Simulation summary

Formula  Space group  Case  Theory  Remark  Result  expt.
ScAl3  Pm-3m  on the lattice of RhAl3  PW91  -  Poisson's ratio (Voigt–Reuss–Hill average) 0.219; longitudinal sound velocity v$_{l}$ (polycrystalline) 9.312 km/s; S-wave velocity of the polycrystalline material 5.584 km/s; elastic-constant Debye temperature T$_{D}$ 752.0 K  unstrained ScAl3 (L1_2, Pm-3m): Poisson's ratio = 0.22 (298 K)
orthorhombic CaCl2  Pnnm  -  GGA-PBEsol  doubtful  Poisson's ratio (Voigt–Reuss–Hill average) 0.243  -
zinc-blende CdSe  F$\bar{4}$3m  4 GPa  GGA-PBEsol  -  Poisson's ratio (Voigt–Reuss–Hill average) 0.416; longitudinal sound velocity v$_{l}$ (polycrystalline) 3.794 km/s; S-wave velocity of the polycrystalline material 1.440 km/s; elastic-constant Debye temperature T$_{D}$ 163.4 K  CdSe (P63mc) at ambient pressure: Poisson's ratio = 0.37, longitudinal speed of sound = 3.86 km/s (300 K), transverse speed of sound = 1.59 km/s, Debye temperature = 181 K
CNi$_{3}$Zn  Pm$\bar{3}$m  -  GGA-PBEsol  -  Poisson's ratio (Voigt–Reuss–Hill average) 0.362; longitudinal sound velocity v$_{l}$ (polycrystalline) 6.152 km/s; S-wave velocity of the polycrystalline material 2.865 km/s; elastic-constant Debye temperature T$_{D}$ 441.2 K  -
CsCl-type RbI  Pm-3m  -  GGA-PBEsol  -  Poisson's ratio (Voigt–Reuss–Hill average) 0.261; longitudinal sound velocity v$_{l}$ (polycrystalline) 2.382 km/s; S-wave velocity of the polycrystalline material 1.354 km/s; elastic-constant Debye temperature T$_{D}$ 129.6 K  RbI (Fm-3m): longitudinal speed of sound = 2.25 km/s (at 298 K), transverse speed of sound = 1.198 km/s (298 K), Debye temperature = 108 K (from elastic constants, ultrasonic elastic constants at low temperature); RbI (rock salt, Fm-3m): Poisson's ratio = 0.298 (300 K, Hill average of measured single-crystal constants, ultrasonic pulse)
CMoSiW  Pmm2  -  GGA-PBEsol  -  Poisson's ratio (Voigt–Reuss–Hill average) 0.315; longitudinal sound velocity v$_{l}$ (polycrystalline) 6.287 km/s; S-wave velocity of the polycrystalline material 3.268 km/s; elastic-constant Debye temperature T$_{D}$ 466.9 K  -
MgO  Fm-3m  -  r²SCAN  -  Poisson's ratio (Voigt–Reuss–Hill average) 0.182; longitudinal sound velocity v$_{l}$ (polycrystalline) 9.892 km/s; S-wave velocity of the polycrystalline material 6.170 km/s; elastic-constant Debye temperature T$_{D}$ 965.2 K  Poisson's ratio = 0.183 (300 K, isotropic average from single-crystal constants), longitudinal speed of sound = 9.661 km/s, transverse speed of sound = 5.964 km/s (periclase, polycrystal, 307.6 K), Debye temperature = 946 K (limit as T approaches 0 K)
antifluorite Li$_{2}$Se  -  -  vdW-DF-C09  -  Poisson's ratio (Voigt–Reuss–Hill average) 0.171; longitudinal sound velocity v$_{l}$ (polycrystalline) 4.753 km/s; S-wave velocity of the polycrystalline material 2.995 km/s; elastic-constant Debye temperature T$_{D}$ 374.2 K  -